Task: estimate the DFT-r2SCAN result for SrW31 (Fm-3m).
Answer: V/N 16.2 Å^3/atom

Task: estimate the r2SCAN+rVV10 result for Pd2CuAl4 (R-3m).
Answer: V/N 15.0 Å^3/atom

Task: estimate the DFT-r2SCAN result for monoclinic Zn3FeSn4P16O48 (P2, no. 3).
Answer: V/N 13.3 Å^3/atom

Task: estimate the DFT-r2SCAN result for orthorhombic V3Si2O8 (Cmce, no. 64).
Answer: V/N 10.0 Å^3/atom

Q: What does r2SCAN+rVV10 give for rock-salt ScAs (Fm-3m)?
A: The V/N is 20.3 Å^3/atom.
In experiments on ScAs (Fm-3m), the volume is 20.39 Å³/atom (diffraction).

Task: estimate the r2SCAN+U result for CaFe2O4-type NaV2O4.
Answer: V/N 10.1 Å^3/atom
In experiments on NaV2O4 (C2/c), the volume is 11.58 Å³/atom (293 K, diffraction).

Q: What does r2SCANh give for triclinic Zn15SnGe16As8P24 (P1, no. 1)?
A: The V/N is 20.7 Å^3/atom.

Q: What does DFT-r2SCAN give for rhombohedral Nb8Al16C20F (R3m, no. 160) (nonmagnetic calculation)?
A: The V/N is 11.2 Å^3/atom.

Q: What does r2SCAN+rVV10 give for orthorhombic ScTe5 (Cmcm, no. 63)?
A: The V/N is 33.7 Å^3/atom.

Task: estimate the r2SCAN+rVV10 result for Er2CdS4 (Fd-3m).
Answer: V/N 24.5 Å^3/atom
Experiment gives it a volume of 24.42 Å³/atom (diffraction).

Task: estimate the DFT-r2SCAN result for tetragonal Fe3Co2 (I4/mmm, no. 139).
Answer: V/N 11.5 Å^3/atom

Task: estimate the r2SCAN+U result for triclinic Ca16Mo15SiO48 (P-1, no. 2).
Answer: V/N 11.8 Å^3/atom

Q: What does DFT-HSE06 give for monoclinic NH4ScAs2O7 (P21/c, no. 14)?
A: The V/N is 12.0 Å^3/atom.
Experimentally, NH4ScAs2O7 (P21/c) has a volume of 11.69 Å³/atom (293 K, diffraction).

Task: estimate the r2SCAN+rVV10 result for orthorhombic DyBiSe3 (Pnma, no. 62).
Answer: V/N 26.1 Å^3/atom

Task: estimate the DFT-r2SCAN result for Ca3GeN (Pm-3m).
Answer: V/N 22.0 Å^3/atom
Experimentally, it has a volume of 21.53 Å³/atom (diffraction).

Task: estimate the DFT-r2SCAN result for tetragonal La3Ti2N6 (I4/mmm, no. 139).
Answer: V/N 14.6 Å^3/atom

Task: estimate the DFT-PBEsol result for orthorhombic Ti4BN2 (Cmcm, no. 63).
Answer: V/N 10.8 Å^3/atom

Q: What does DFT-r2SCAN give for tetragonal LaAgSb2 (P4/nmm, no. 129)?
A: The V/N is 26.9 Å^3/atom.

Q: What does DFT-r2SCAN give for tetragonal Pd2AgGa (P4/mmm, no. 123)?
A: The V/N is 15.2 Å^3/atom.

Q: What does r2SCAN+rVV10 give for Ag16Sn7TaTe8S16 (P1)?
A: The V/N is 26.1 Å^3/atom.

Q: What does r2SCAN+rVV10 give for cubic Sn6GeO8 (F-43m, no. 216)?
A: The V/N is 19.0 Å^3/atom.

Task: estimate the r2SCAN+rVV10 result for orthorhombic Cs2CdS2 (Ibam, no. 72).
Answer: V/N 34.2 Å^3/atom

Q: What does DFT-r2SCAN give for hexagonal TiIrCu (P63/mmc, no. 194)?
A: The V/N is 13.6 Å^3/atom.

Task: estimate the DFT-r2SCAN result for orthorhombic TiSn5O12 (Cmmm, no. 65).
Answer: V/N 11.8 Å^3/atom